DFT results

compound & symmetry & case & theory & remark & result & experiment \\
\hline
cubic Cs$_2$NaFeF$_6$ & Fm$\bar{3}$m, #225 & - & r2SCAN & - & volume 17 Å³/atom & volume = 16.68 Å³/atom (diffraction) \\
monoclinic GaB$_3$NP$_3$ & Pm, #6 & - & r2SCAN & - & lattice constant a 5.368 Å; lattice constant b 3.183 Å; lattice constant c 5.606 Å; density 3.625 g/cm³; mean distance to the nearest neighbour 1.850 Å; β of the conventional cell 90.52 ° & - \\
tetragonal CdMnGe & P4/nmm, #129 & constrained to the CdMnSi lattice & r²SCAN+rVV10 & doubtful & largest spin moment on one atom 2.662 μB & - \\
orthorhombic Ba$_3$Ag$_3$AlCd$_2$Ge$_6$ & F222, #22 & - & WC & - & density of states within about 0.4 eV of the Fermi level 0.278 states/eV per atom & - \\
Fe3Co4Si & I4/mmm & - & PET-OMat-S (machine-learned potential) & - & lowest optical phonon at the zone centre (negative if imaginary) 170.6 cm⁻¹ & - \\
Rh5NiCu4 & P3m1 & - & HSEsol & - & calculated band gap 0.0 eV & - \\
orthorhombic selenium dioxide & Pmc2$_1$, #26 & - & r²SCAN+D3(BJ) & - & hole mass (harmonic mean over directions) 2.350 m_e; median energy of the optical transitions 7.241 eV & - \\
ZnIrBa2O6 & No. 225 & - & HSE06 & - & net magnetic moment 0.3 μB/atom & - \\
tetragonal Ag$_5$FI$_4$ & I4/mmm, #139 & - & GFN1-xTB (tight binding) & - & volume 28 Å³/atom & - \\
MnFeCo3Ni3 & Cccm & +2% biaxial strain in the (001) plane, other dimensions held & HSE06 & - & net magnetic moment 1.9 μB/atom & - \\
MgNbFeAl & F-43m & - & PET-OMat-S (machine-learned potential) & - & bulk modulus 138 GPa & - \\
tetragonal V$_2$AuAl & I4/mmm, #139 & - & PET-MAD-S 1.6 (machine-learned potential) & - & volume 14 Å³/atom & - \\
trigonal In$_2$Ga$_2$PSb$_3$ & P3m1, #156 & - & r2SCAN & - & formation energy -0.2 eV/atom & - \\
Co2Ag3Al3 & P4/mmm & - & PBEsol & - & density of states within about 0.2 eV of the Fermi level 0.481 states/eV per atom; spin polarisation near the Fermi level 1.63 %; largest spin moment on one atom 0.495 μB; magnetocrystalline anisotropy (positive for an easy axis) -0.005 meV/atom; magnetocrystalline anisotropy per volume (positive for an easy axis) -0.054 MJ/m³; orbital moment of the most magnetic element 0.025 μB & - \\
orthorhombic MoRu$_4$Al$_3$ & Cmmm, #65 & Cmmm configuration, 33% heteroatomic pairs & r2SCAN & - & density of states within about 0.4 eV of the Fermi level 0.379 states/eV per atom; energy relative to the I4/mmm order 14.76 meV/atom & - \\
monoclinic NbW$_2$S$_3$Te$_3$ & Cm, #8 & (100)-plane biaxial strain: +1.2% & HSE06+D3(BJ) & - & density of states within about 0.2 eV of the Fermi level 0.267 states/eV per atom & - \\